First-principles data

Task: estimate the AM05 result for HfTiNi6 (P-6m2).
Answer: calculated E$_{gap}$ 0.00 eV

Q: What does HISS give for BaCdO2 (Pnma) (on the lattice of SrCdO2)?
A: The calculated E$_{gap}$ is 3.19 eV.

Q: What does DFT (PBEsol) give for La$_2$SH$_4$ (R-3m, no. 166)?
A: The calculated smallest valence-to-conduction band gap at the same k-point is 1.776 eV.

Task: estimate the PBEsol+SOC result for LaCo$_2$Si$_2$ (I4/mmm, no. 139) (constrained to the LaOs$_2$Si$_2$ lattice).
Answer: magnetization M 0.26 μB per atom

Q: What does BEEF-vdW give for full-Heusler TiPd$_2$Sn?
A: The volume is 17.2 Å³/atom.

Q: What does DFT (PBEsol) give for Zr$_2$TiC$_3$ (I4/mmm, no. 139)?
A: The density of states N(E) averaged over approximately E$_F$ ± 0.2 eV is 0.135 states/eV per atom, the isotropically averaged Drude plasma energy is 2.812 eV, the intraband plasma frequency ω$_p$ (E ∥ ab) is 2.729 eV, the direction-averaged resistivity scaling figure of merit (ρ$_{0λ}$) is 34.40 10⁻¹⁶ Ω m², the product of resistivity and electron mean free path in the ab plane is 36.52 10⁻¹⁶ Ω m² and the ρλ along the c-axis is 30.81 10⁻¹⁶ Ω m².

Task: estimate the PET-MAD-S 1.6 (machine-learned potential) result for NaBaSeF (P4/nmm, no. 129).
Answer: bulk modulus B 38 GPa

Task: estimate the PET-OMAD-S (machine-learned potential) result for Cd$_4$Zn$_2$STe$_5$ (P3m1, no. 156).
Answer: volume 30.6 Å³/atom

Task: estimate the DFT (r2SCAN) result for ZrTi2AgN (P4/mmm, no. 123) (uniaxial strain ε = +2% along [110]).
Answer: density of states N(E) averaged over approximately E$_F$ ± 0.2 eV 0.792 states/eV per atom, strain-induced change in total energy 4.261 meV/atom and stress along the uniaxial loading direction (positive for tension) 4.534 GPa

Task: estimate the DFT (r2SCAN) result for Hg$_2$GeTe$_4$ (I-4, no. 82) (shear strain of +1.12% between the [001] and [100] directions).
Answer: softest optical mode frequency at q = 0 (negative if unstable) 32.30 1/cm

Task: estimate the optB88-vdW result for WSeTe (C2/m).
Answer: volume 24.4 Å³/atom

Task: estimate the DFT (LDA) result for iron monoboride (Cmcm, no. 63).
Answer: density of states N(E) averaged over approximately E$_F$ ± 0.2 eV 0.814 states/eV per atom, average v$_F$ 2.712 10⁵ m/s, spin polarisation near the Fermi level -46.51 % and maximum local spin moment 1.396 μ_B
Experimentally, FeB (Pnma) has an ordered moment of 1.1 μB (for Fe, 4 K, magnetisation).

Q: What does hybrid DFT (HSE06) give for V$_2$GeN (P6$_3$/mmc, no. 194) (constrained to the Ti$_2$GeN lattice)?
A: The calculated E$_{gap}$ is 0.00 eV.
Experiment gives unstrained V2GeN (P63/mmc) a band gap of 0 eV (metallic, no gap).

Q: What does DFT (PBEsol) give for zirconium germanate (I-4m2, no. 119)?
A: The formation enthalpy is -2.52 eV per atom.

Q: What does DFT (r2SCAN) give for MoZnAl2 (I4/mmm) (remark: doubtful)?
A: The ω$_p$ ∥ c is 1.989 eV.

Q: What does DFT (r2SCAN) give for TaNiCu (P-6m2, no. 187)?
A: The product of resistivity and electron mean free path in the ab plane is 8.799 10⁻¹⁶ Ω m² and the ρλ along the c-axis is 6.555 10⁻¹⁶ Ω m².